We ran PBE on Mn3Fe3Sn2 (space group P-6m2) (-3% biaxial strain in the (0001) plane) and found that its average volume per atom is 13.3 A^3/atom.

We ran r2SCAN+rVV10 on hexagonal WSi2 (space group No. 180) and found that its average volume per atom is 13.3 A^3/atom. As measured, WSi2 (I4/mmm) has a volume of 13.48 Å³/atom (diffraction).

When LiLaMo2O8 (space group No. 82) is calculated with PBE, the average volume per atom is 13.7 A^3/atom.

When W3MoS2Se6 (space group No. 156) (-3% [1-100] uniaxial strain) is calculated with rev-vdW-DF2, the average volume per atom is 19.9 A^3/atom.

We ran PET-OMat-S (machine-learned potential) on Co2SiGe (space group No. 123) (+2% [110] uniaxial strain) and found that its average volume per atom is 11.7 A^3/atom.

We ran PBEsol on NbBSi2 (space group No. 160) (-1.5% isotropic strain within the (0001) plane) and found that its average volume per atom is 13.4 A^3/atom.

We ran PBEsol on cubic AgTaO3 and found that its average volume per atom is 12.4 A^3/atom. When AgTaO3 (R3c) is measured, the volume is 12.10 Å³/atom (diffraction).

We ran PBE+D3(BJ) on TiMoS4 (space group No. 187) and found that its average volume per atom is 17.7 A^3/atom.

When Mg2Pb (space group Fm-3m) is calculated with PBEsol, the average volume per atom is 26.4 A^3/atom. Experimentally, it has a volume of 26.38 Å³/atom (293 K, diffraction).

We ran PBE on ScYO3 (space group No. 194) (under 9 GPa) and found that its average volume per atom is 13.5 A^3/atom.

We ran rigid-ion Morse (force field) on Li8GeO6 (space group No. 185) (+0.5% [1-100] uniaxial strain) and found that its average volume per atom is 9.6 A^3/atom. When unstrained Li8GeO6 (P63cm) is measured, the volume is 9.37 Å³/atom (diffraction).

We ran LDA on cubic perovskite NaTaO3 (+2% isotropic strain within the (001) plane) and found that its average volume per atom is 12.5 A^3/atom. In experiments on unstrained NaTaO3 (Pm-3m), the volume is 12.15 Å³/atom (diffraction).

We ran PET-OMat-S (machine-learned potential) on Cd5STe4 (space group No. 160) (+1.6% [11-20] uniaxial strain) and found that its average volume per atom is 34.4 A^3/atom.

When In4P2AsSb (space group Pmm2) (+1.5% uniaxial strain along [010]) is calculated with GFN1-xTB (tight binding), the average volume per atom is 28.8 A^3/atom.

When brownmillerite Ba2In2O5 is calculated with MACE-MPA-0 (machine-learned potential), the average volume per atom is 17.8 A^3/atom. In the lab, Ba2In2O5 (Ima2) shows a volume of 16.97 Å³/atom (diffraction).

We ran PBE on CaPbTi2O5S (space group No. 38) and found that its average volume per atom is 15.1 A^3/atom.

When SrTiO3 (space group No. 38) is calculated with PBE, the average volume per atom is 12.4 A^3/atom. As measured, SrTiO3 (Pm-3m) has a volume of 11.85 Å³/atom (diffraction).

We ran revPBE on Li2LuBiS4 (space group No. 12) and found that its average volume per atom is 21.5 A^3/atom.

We ran PBE on SnGeSi2O8 (space group No. 35) (-1% isotropic strain within the (001) plane) and found that its average volume per atom is 9.5 A^3/atom.

When Hf2GeO6 (space group Immm) is calculated with r2SCAN, the average volume per atom is 10.1 A^3/atom.

When Cu3S2Se (space group No. 187) is calculated with PBEsol, the average volume per atom is 17.2 A^3/atom.

We ran PBEsol on LaCo2GeSi (space group I4mm) (-0.75% biaxial strain in the (110) plane) and found that its average volume per atom is 16.2 A^3/atom.

We ran PBEsol on AlB6N4As3 (space group No. 8) and found that its average volume per atom is 9.4 A^3/atom.

When MgAl (space group R-3m) is calculated with PW91, the average volume per atom is 19.6 A^3/atom.